MoV3C4 in P4/mmm, tetragonal by PBEsol => volume per atom 9.1 Å3/atom
Zr2N2Te in Immm, orthorhombic by r2SCAN => volume per atom 19.7 Å3/atom
SnPbLi2 in F-43m, cubic by LDA => volume per atom 22.8 Å3/atom
C3H6N8 in P-1, triclinic, at p = 1 GPa by PET-OMat-S+D3(BJ) (machine-learned potential) => volume per atom 8.2 Å3/atom; vs experimental value: C3H6N8 (P-1) at ambient pressure: volume = 8.57 Å³/atom (150 K, diffraction)
cubic FeBaO3 in Pm-3m, cubic, ε_[111] = +1.2%, uniaxial by r2SCAN => volume per atom 12.3 Å3/atom; vs experimental value: unstrained FeBaO3 (R3m): volume = 13.08 Å³/atom (293 K, diffraction)
Ga4SbAs3 in Cm, +1.5% uniaxial strain along [001] by GFN1-xTB (tight binding) => volume per atom 25.5 Å3/atom
GaNiHf in P-62m, hexagonal, (0001) plane strained biaxially by +1.5% by PET-OMat-S (machine-learned potential) => volume per atom 15.6 Å3/atom
ordered In0.2Sc0.8N in I4/m, tetragonal, (001) plane strained biaxially by -0.75% by r2SCAN => volume per atom 11.6 Å3/atom
Nb4Ti in C2/m, monoclinic by vdW-DF2 => volume per atom 18.9 Å3/atom
NiCuAl in Imma by MACE-MPA-0 (machine-learned potential) => volume per atom 12.8 Å3/atom
In2Bi2AgAu3 in Pmm2, orthorhombic by PBEsol => volume per atom 21.9 Å3/atom
Cd3S2Te in P-3m1, trigonal by CHGNet 0.3.0 (machine-learned potential) => volume per atom 23.7 Å3/atom
InBa8N4 in R-3m, rhombohedral by PBEsol => volume per atom 34.2 Å3/atom
HgPbS2 in C2/m, monoclinic by MACE-MPA-0 (machine-learned potential) => volume per atom 24.2 Å3/atom
Pd2Pb in P63/mmc by PBEsol => volume per atom 17.5 Å3/atom
Pb2Cd2KRb3 in Pm, monoclinic by PBEsol => volume per atom 40.4 Å3/atom